First-principles data

Within DFT-PBE, La2O2Te [I4/mmm] is found to have a volumetric mass density of 6.42 g/cm3 and a cohesive energy of the solid of 6.43 eV atom⁻¹.

AgCuS [Cmcm] was studied in DD-r2SCANH with spin-orbit coupling, where its calculated E_g equals 1.73 eV. In experiments on AgCuS (room-temperature orthorhombic (beta), Cmc21), the band gap is 0.9 eV (optical diffuse reflectance).

Within DFT-r2SCAN, rubidium calcium bromide (RbCaBr3) [Pnma] is found to have an E_form of -2.22 eV atom⁻¹.

Within r2SCAN+U, BiCrF8 [C2/c] is found to have a calculated E_g of 2.22 eV.

Within rev-vdW-DF2, KIO4 [I41/a] is found to have a V/N of 17.2 Å3/atom. When it is measured, the volume is 17.49 Å³/atom (diffraction).

Within r2SCAN0, ScP3O9 [P-6c2] is found to have a calculated E_g of 8.36 eV.

lithium dititanate (Li2Ti2O5) [P2/m] was studied in DFT-r2SCAN, where its r2SCAN-calculated ε_inf equals 4.82.

MnFeNbO6 [R3] was studied in r2SCANh, where its V/N equals 11.2 Å3/atom.